Simulation summary

formula & space group & method & volume [Å³/atom] & experiment \\
\hline
BeB2O4 & Pc, #7 & HSE & 7.1 & - \\
BiBa3O5 & C2/m, #12 & r²SCAN & 19.7 & - \\
AlInBeSiP4 & I-4, #82 & r²SCAN & 19.6 & - \\
NbSr2TlO6 & P2_1/c, #14 & r²SCAN & 14.0 & - \\
In3Te2Se & C2/m, #12 & r²SCAN & 35.3 & - \\
NbLiO2 & P-6m2, #187 & r²SCAN & 9.6 & NbLiO2 (P63/mmc): volume = 9.66 Å³/atom (diffraction) \\
Pd6WY & P4/mmm, #123 & r²SCAN & 16.0 & - \\
Ga4As3N & P-43m, #215 & r²SCAN & 19.4 & - \\
Sn7GeW8O33 & P1, #1 & r²SCAN+U & 13.3 & - \\
Ca3CdO8 & R-3, #148 & HSE & 13.1 & - \\
V3CS & Cmcm & r²SCAN & 11.2 & - \\
La2Th2CN3 & R-3m & r²SCAN & 18.5 & - \\
ScCs6Sb3 & P2_1/m, #11 & r²SCAN+rVV10 & 46.0 & - \\
K7AsS2 & Imma & HSE06+D3 & 32.3 & - \\
Sn7Hf3O20 & Cmmm, #65 & r²SCAN & 12.2 & - \\
Al4Cr5Se12 & P2/m & r²SCAN+rVV10 & 22.3 & - \\